Calculated properties

crystal & symmetry & case & method & remark & result & experiment \\
\hline
CoMnV$_2$As$_2$ & R3m & -4.5% equibiaxial strain in (11-20) & PET-OMat-S (machine-learned potential) & - & strain energy 60.69 meV/atom; average in-plane stress (σ$_{xx}$ + σ$_{yy}$)/2 (tensile > 0) -16.47 GPa & - \\
Rh & - & - & PBEsol & - & mean atomic volume 14 Å³ per atom & volume 13.75 Å³/atom (diffraction) \\
SnZnO$_3$ & Ibam & - & mBJ & - & electron band mass 0.44 m_0 & - \\
ZnCdO$_2$ & P-4m2 & - & LDA & - & mean atomic volume 13 Å³ per atom & - \\
ZnHgSeTe & R3m & +2.4% equibiaxial strain in (0001) & PBE & - & mean atomic volume 31 Å³ per atom & - \\
GeO$_2$ & C2/c & - & PBEsol & - & ⟨d$_{NN}$⟩ (Ge site, 4-fold coordination) 1.766 Å & - \\
SnSi$_2$ & I-4m2 & +1.6% equibiaxial strain in (110) & LDA & - & mean atomic volume 24 Å³ per atom & - \\
chalcopyrite CdGeAs$_2$ & - & - & LDA & without LO-TO splitting & highest-frequency Γ mode without LO–TO splitting 264 cm^-1 & highest zone-centre phonon 274 cm⁻¹ (at room temperature, by Raman scattering, on a slice of an ingot) \\
GaZn$_4$MgOs$_2$ & R-3m & - & PBEsol & - & calculated energy gap 0.0 eV & - \\
2H-GaCuO$_2$ & - & - & LDA & without LO-TO splitting & highest-frequency Γ mode without LO–TO splitting 790 cm^-1 & GaCuO2 (rhombohedral delafossite, R-3m): highest zone-centre phonon 729 cm⁻¹ (Raman spectroscopy) \\
Zr$_2$Hf$_3$N$_5$ & R-3m & uniaxially strained by -2% along [1-100] & PET-OMAD-S (machine-learned potential) & - & mean atomic volume 11 Å³ per atom & - \\
TiSiC2 & P3m1 & - & AM05 & doubtful & electron band mass 0.91 m_0 & - \\
CoFe & R-3m & +0.75% uniaxial strain along [0001] & MEAM (force field) & - & mean atomic volume 12 Å³ per atom & unstrained CoFe (Pm-3m): volume 11.66 Å³/atom (diffraction) \\
Ge$_{13}$Si & R3m & +3% equibiaxial strain in (10-10) & PBEsol0 & - & calculated lowest direct bandgap 0.722 eV & - \\
rutile HfO$_2$ & - & - & LDA & - & ΔH$_f$ -4.1 eV/atom & HfO2 (monoclinic, P21/c): formation enthalpy -1144.7 kJ/mol (298 K) \\
BiAsSeTe$_2$ & R3m & - & optB88-vdW & - & ΔH$_f$ -0.2 eV/atom & - \\
In$_2$Na$_2$GeS$_6$ & Cc & uniaxially strained by -1.6% along [001] & HSE06@PBE & - & calculated energy gap 3.3 eV & unstrained In2Na2GeS6 (Cc): band gap 3.17 eV (powder, 298 K, UV-vis diffuse reflectance) \\
GaAlN2 & P3m1 & - & r2SCAN & - & calculated energy gap 3.5 eV & - \\
B1 ScN & - & - & LDA & - & mean atomic volume 11 Å³ per atom & volume 10.94 Å³/atom (diffraction) \\
Al$_2$Te$_3$ & P6$_1$ & at 2 GPa & LDA & - & lattice parameter along the a axis 7.171 Å; c-axis length 19.21 Å; ρ$_{calc}$ 5.087 g/cm^3; mean NN distance 2.587 Å; ⟨d$_{NN}$⟩ (Te site, 3-fold coordination) 2.669 Å & Al2Te3 (hexagonal, P63mc) at ambient pressure: density 4.5 g/cm³ \\
TlCsF$_3$ & Pm-3m & - & PBE & - & ΔH$_f$ -2.2 eV/atom & - \\
NiCo$_3$Fe$_4$ & Cmmm & uniaxially strained by -1.5% along [010] & SevenNet-0 (machine-learned potential) & doubtful: it relaxed to a cell whose proportions differ from the given one's by over 8% & mean atomic volume 12 Å³ per atom & - \\
Cd5SSe2Te2 & R3m & -3% biaxial strain in the (0001) plane & PBE & - & ε$_⊥$ (normal to the (0001) plane) 2.476 % & - \\
CeNO$_4$ & Cmcm & uniaxially strained by +1.5% along [100] & MACE-MPA-0 (machine-learned potential) & - & mean atomic volume 17 Å³ per atom & - \\
ordered InGa$_{0.5}$Al$_{0.5}$O$_3$ & P-6m2 & +1.6% [0001] uniaxial strain, lateral dimensions fixed & LDA & - & electron band mass 0.21 m_0 & - \\
Sr$_2$H$_3$I & P-3m1 & uniaxially strained by +2% along [1-100] & PBE & - & electron band mass 0.56 m_0 & - \\
Ga$_2$SeS & - & free-standing 2D crystal, uniaxial Δa/a$_0$ = +2%, with a the shortest lattice vector & revTPSS & - & calculated lowest direct bandgap 2.130 eV & - \\
NiMo$_2$TiSi$_4$ & Pm & uniaxially strained by -2% along [100] & r²SCAN+rVV10 & - & calculated energy gap 0.0 eV & - \\
moschelite (HgI) & - & - & rev-vdW-DF2 & - & mean atomic volume 36 Å³ per atom & volume 34.92 Å³/atom (150 K, diffraction) \\
HfSnS$_3$ & Pnma & uniaxial [010] strain of -3%, laterally clamped & SevenNet-l3i5 (machine-learned potential) & - & strain energy 6.117 meV/atom; uniaxial tensile stress (negative in compression) -2.676 GPa & - \\
O3-CrKS$_2$ & - & -3.6% equibiaxial strain in (0001) & AM05 & - & net magnetic moment μ 0.8 μB/atom & - \\
TiGeSiO6 & P2 & -1% uniaxial strain along [010] & r2SCAN & - & lattice parameter along the a axis 5.296 Å; b lattice parameter 5.871 Å; c-axis length 5.446 Å; ρ$_{calc}$ 2.717 g/cm^3; mean NN distance 1.675 Å; min. Si–1NN distance 1.613 Å & - \\